Calculated properties

According to MACE-MPA-0+D3(BJ) (machine-learned potential), YAlN2 (space group P3m1) (remark: without LO-TO splitting) has a highest-frequency Γ mode without LO–TO splitting of 677 cm^-1. At the GGA-PBEsol level, TiTaAl2 (space group Pmmm) (remark: without LO-TO splitting) shows a highest-frequency Γ mode without LO–TO splitting of 320 cm^-1. According to PET-OMAD-S (machine-learned potential), hcp Mg (space group P63/mmc) (remark: without LO-TO splitting) has a highest-frequency Γ mode without LO–TO splitting of 250 cm^-1. In experiments on it, the highest zone-centre phonon is 7.23 THz, or 241 cm⁻¹ (hcp, 290 K, Γ3+ mode, from force-constant fit to measured phonon data). At the GFN1-xTB (tight binding) level, cubic AlAs (under uniaxial strain of +1.6% in the [001] direction) (remark: without LO-TO splitting) shows a highest-frequency Γ mode without LO–TO splitting of 336 cm^-1. In experiments on unstrained AlAs (zinc blende, F-43m), the highest zone-centre phonon is 363 cm⁻¹ (Raman). At the GGA-PBEsol level, MoWC (space group Pmn21) (remark: without LO-TO splitting) shows a highest-frequency Γ mode without LO–TO splitting of 711 cm^-1. According to MACE-MPA-0 (machine-learned potential), wurtzite ZnO (+2.25% strain along the [0001] axis, no transverse cell relaxation) (remark: without LO-TO splitting) has a highest-frequency Γ mode without LO–TO splitting of 488 cm^-1. In experiments on unstrained ZnO (P63mc), the highest zone-centre phonon is 551.7 cm⁻¹ (single crystal, 10 K, inelastic neutron scattering). At the PET-OMAD-S (machine-learned potential) level, hexagonal close-packed Ag (remark: without LO-TO splitting) shows a highest-frequency Γ mode without LO–TO splitting of 172 cm^-1. At the DFT-LDA level, CsCl-type MgAg (remark: without LO-TO splitting) shows a highest-frequency Γ mode without LO–TO splitting of 216 cm^-1. At the GGA-PBEsol level, half-Heusler ZrNiSn (space group F-43m) (remark: without LO-TO splitting) shows a highest-frequency Γ mode without LO–TO splitting of 231 cm^-1. According to MACE-MPA-0 (machine-learned potential), alpha′-Ag3In ((001) in-plane biaxial strain of -1%) (remark: without LO-TO splitting) has a highest-frequency Γ mode without LO–TO splitting of 136 cm^-1. At the DFT-LDA level, ScPd2Al (space group Fm-3m) (fixed ScPd2Sn cell) (remark: without LO-TO splitting) shows a highest-frequency Γ mode without LO–TO splitting of 234 cm^-1. According to PBE+D3(BJ), Janus SnSSe (space group P3m1) (+2% biaxial strain in the (0001) plane) (remark: without LO-TO splitting) has a highest-frequency Γ mode without LO–TO splitting of 292 cm^-1.